DFT results

MnICl (space group Pmmn) was studied in r2SCAN+rVV10, where its E_f equals -1.18 eV/atom.

Within DFT-r2SCAN, Co6MgP4 (space group P-6m2) (remark: the magnetic order is undecided) is found to have a total magnetic moment per atom of 0.18 μB/atom.

Within DFT-r2SCAN, CoIrP (space group P4/nmm) is found to have a volume of 12.8 Å3/atom.

ReTeSe (space group F-43m) was studied in DFT-HSE06, where its calculated energy gap equals 0.63 eV.

Within r2SCAN+rVV10, a (10-1) slab of barium uranate (BaUO4) (space group P21/c) is found to have a specific surface energy of 0.91 J/m².

Within DFT-r2SCAN, CaY2Cu3Si3 (space group P3m1) is found to have a crystallographic density D_x of 4.75 g/cm^3, a decomposition energy (negative if stable) of 10 meV per atom, a cohesive energy of 4.64 eV/atom and a density of states at the Fermi level of 0.32 per eV per atom.

Within r2SCAN+rVV10, scandium oxyhydroxide (ScO(OH)) (space group Pnma) is found to have a total magnetic moment per atom of 0.00 μB/atom.

Within VASP (r2SCAN), 2×10¹³ cm⁻³ Zn-doped GaAs with +0.315% lattice strain (remark: the next with an even envelope) is found to have an energy gap to the next level of 12.8 meV.

Within HSE (25% exact exchange in Si, 33% in Ge) defect energies with mass action, Ge:Ga (N_Ga = 10^19.63 cm⁻³, T_growth = 900 °C) is found to have a decimal logarithm of the hole number density per cubic centimetre of 19.63 and a chemical-potential supersaturation of -0.704 eV.

Within DFT-r2SCAN, Th2N2Se (space group P-3m1) is found to have a bulk modulus K of 123 GPa.

Within HSE06, with the vacuum from r2SCAN+rVV10, a TaAg2NaS4(001) slab (space group I-42m) is found to have an ionization potential from the HSE06 hybrid functional of 6.76 eV and an electron affinity χ of the lowest-energy surface calculated with HSE06 of 4.08 eV.

Within our DFT code (PBE), HfN on 14 monolayers of aluminum nitride on GaN at a strain of −2.4% with indium in channel monolayer 4 (remark: planes in order from the GaN) is found to have a sheet concentration N_s of 39.1 10¹²/cm², a ⟨Φ_B⟩ of 1.46 eV, a minimum intralayer buckling δ_min of the nitride planes of 0.60 Å, a 2DEG depth of 8.00 Å and a subband spacing of 1.14 eV.

Within DFT-r2SCAN, Li2CsH3 (space group Cmcm) is found to have an E_f of -0.37 eV/atom.

Within DFT-r2SCAN, a CrTaSi(100) slab (space group Pnma) is found to have a specific surface energy of 2.97 J/m².

Within PET-MAD, on a structure that it relaxed and DFT didn't, the (100) surface of TbCoGe3 (space group I4mm) is found to have an adsorption energy of atomic carbon with the structure optimized and evaluated by a machine-learning potential of 2.02 eV, a CH3 adsorption energy from relaxation with a machine-learned potential of 0.35 eV and a ΔE_C* − ΔE_CH3* (ML potential, structure optimized with the same potential) of 1.66 eV.

Within HSE06+D3, chalcopyrite copper gallium diselenide is found to have a volume of 21.2 Å3/atom. When it is measured, the volume is 21.76 Å³/atom (293 K, diffraction).